- orthorhombic Cs$_{2}$BeHBr$_{3}$ (Pnma, orthorhombic): HSE06+D3 cell volume per atom 30.8 Å3/atom
- cubic Mo$_{4}$Fe$_{2}$C (Fd$\bar{3}$m, cubic): DFT (r2SCAN) cell volume per atom 13.0 Å3/atom
- tetragonal MgCuAs (P4/nmm, tetragonal): hybrid DFT (HSE06) cell volume per atom 16.6 Å3/atom [observed: volume 16.31 Å³/atom (diffraction)]
- triclinic FeCoP$_{3}$Se (P$\bar{1}$, triclinic): DFT (r2SCAN) cell volume per atom 13.8 Å3/atom
- Li7CuO5(O2)3 (Cm): DFT-PBE cell volume per atom 9.2 Å3/atom
- monoclinic Cs$_{3}$PO$_{4}$ (P2$_{1}$/m, monoclinic): DFT (r2SCAN) cell volume per atom 21.9 Å3/atom
- rhombohedral KMnAsO$_{4}$ (R$\bar{3}$, rhombohedral): DFT (r2SCAN) cell volume per atom 15.8 Å3/atom
- cubic ordered Zr$_{0.5}$Ti$_{0.5}$Cu (Fm$\bar{3}$m, cubic): DFT (r2SCAN) cell volume per atom 16.0 Å3/atom
- triclinic CoSi(OH)$_{6}$ (P1, triclinic): r2SCAN+rVV10 cell volume per atom 6.7 Å3/atom
- CaMnCl₄ (I4₁/a): r2SCAN+U cell volume per atom 24.4 Å3/atom
- triclinic Bi$_{2}$GeTeO$_{8}$ (P$\bar{1}$, triclinic): DFT-PBEsol cell volume per atom 12.2 Å3/atom
- hexagonal LiMo$_{3}$Se$_{3}$ (P6$_{3}$/m, hexagonal): DFT (r2SCAN) cell volume per atom 22.3 Å3/atom
- cubic Rh$_{2}$BeGe (Fm$\bar{3}$m, cubic): DFT (r2SCAN) cell volume per atom 12.2 Å3/atom
- monoclinic KBa$_{2}$NbO$_{5}$ (C2, monoclinic): DFT (r2SCAN) cell volume per atom 18.0 Å3/atom
- La5TiBi3 (P63/mcm): r2SCAN+rVV10 cell volume per atom 31.6 Å3/atom
- monoclinic NaMgAlO$_{3}$ (C2/m, monoclinic): DFT (r2SCAN) cell volume per atom 9.3 Å3/atom
- orthorhombic LiLaO$_{2}$ (Pnma, orthorhombic): DFT-PBE cell volume per atom 14.8 Å3/atom
- monoclinic SrLaVTcO$_{6}$ (Pc, monoclinic): DFT (r2SCAN) cell volume per atom 12.2 Å3/atom
- rhombohedral Li$_{3}$BO$_{3}$ (R3c, rhombohedral): DFT (r2SCAN) cell volume per atom 8.2 Å3/atom [observed: Li3BO3 (P21/c): volume 8.74 Å³/atom (diffraction)]
- Na4Li(SO4)2F (I-4): hybrid DFT (HSE06) cell volume per atom 12.7 Å3/atom
- SrCeN2 (R-3m): DFT-PBE cell volume per atom 17.4 Å3/atom [observed: volume 17.00 Å³/atom (diffraction)]
- hexagonal B$_{2}$O$_{3}$ (P$\bar{6}$2m, hexagonal): DFT-PBE cell volume per atom 28.4 Å3/atom [observed: B2O3 (P3121): volume 9.05 Å³/atom (diffraction)]
- tetragonal CeScAs (I4/mmm, tetragonal): DFT (r2SCAN) cell volume per atom 24.5 Å3/atom
- rhombohedral ZnNi$_{3}$O$_{6}$ (R3, rhombohedral): r2SCAN+U cell volume per atom 9.2 Å3/atom